First-principles data

Formula	Symmetry	System	Theory	Remark	Calculated energy gap [eV]	experimental value
Ti4NbCo5	P4/mmm	-2.4% biaxial strain in the (100) plane	DFT-PBEsol	-	0.00	-
LaZr2Pb	Cmcm	-	hybrid DFT (HSE06)	-	0.00	-
Zr3Ta5N8	Amm2	on the lattice of Ta5Nb3N8	DFT (r2SCAN)	-	0.00	-
ordered Ba0.5Ca1.5Rh3Cu	R3m	-3.6% uniaxial strain along [0001], other dimensions held	HSE12s	-	0.00	-
Nb3Cr2	P4/mmm	on the lattice of W3Cr2	DFT-PBEsol	-	0.00	-
TiCoGe	Pnma	-	MS2	-	0.00	-
Li3MoO3Br3	R3	-	DD-r2SCANH	-	4.29	-
Mn2Al	I4/mmm	+1% biaxial strain in the (110) plane	hybrid DFT (HSE06)	-	0.00	-
KAuCdTe2	P2/c	-	N12-SX	-	2.30	-
CoAg2Cu2Al5	Cm	-	HSE03	-	0.00	-
Rb2CaMgSb2	P-4m2	+1% uniaxial strain along [001]	DFT (r2SCAN)	-	1.61	-
zincblende GaN	-	+1.6% uniaxial strain along [110], other dimensions held	CAM-B3LYP	-	5.91	unstrained GaN (zincblende, F-43m): band gap 3.3 eV (0 K)
ordered Zr2In0.5Ga0.5C	R-3m	-	hybrid DFT (HSE06)	-	0.00	-
Cs2ZnCl3F2	Amm2	+0.5% uniaxial strain along [010]	DFT (r2SCAN)	-	0.00	-
wurtzite CdS	P63mc	+1.5% shear strain between [0001] and [11-20]	GLLB-SC	-	2.37	unstrained CdS (P63mc): band gap 2.5 eV (298 K)
Sr2SnGeP4	I-4	-	GW (G0W0 from HSE06)	-	1.85	-
Li2SnF6	P321	+2% biaxial strain in the (10-10) plane	DFT (LDA)	-	5.13	-
CBr4	I-42m	-	evGW@r2SCAN	-	6.86	-
AgHS	Aem2	-	DSH	-	3.37	-
Bi2O2Se	I4/mmm	+0.75% shear strain between [001] and [100]	hybrid DFT (HSE06)	-	1.13	-
InAl5As3P3	P3m1	at 6 GPa	GLLB-SC	-	1.04	-
rhombohedral Ba2BiSbO6	-	-0.5% biaxial strain in the (0001) plane	vdW-DF2	-	1.67	-
36H-SiC	-	+4.5% uniaxial strain along [0001], other dimensions held	hybrid DFT (HSE06)	-	2.57	unstrained SiC (α, P63mc): band gap 2.9 eV (indirect, approximate)
MnN2Se2	C2/m	spins parallel	HSE12	-	0.00	-
InAl2P3	Imm2	on the lattice of InAl2As3	HSE06@PBE	-	2.14	-
Cu5In2	Cccm	on the lattice of Ag5In2	hybrid DFT (HSE06)	-	0.00	-
hexagonal Gd2O3	P-3m1	+1.6% biaxial strain in the (11-20) plane	hybrid DFT (HSE06)	doubtful: the k-points may have missed a band edge, or a crossing of bands	5.54	unstrained Gd2O3 (Ia-3): band gap 5.4 eV (at an unstated temperature)
LaIrPdSb2	P4/nmm	-4.5% uniaxial strain along [001]	DFT (LDA)	-	0.00	-
Nb2Pt	I4/mcm	-	N12-SX	-	0.00	Nb2Pt (P42/mnm): band gap 0 eV (a metal, no gap)
CoSc2O	R-3m	-2% uniaxial strain along [0001]	PBEsol+DMFT	-	0.00	-
BeAl2P2	P6_3/mmc	-	hybrid DFT (HSE06)	-	0.00	-
ordered CuCNSe0.5S0.5	P3m1	-	MS2	-	1.92	-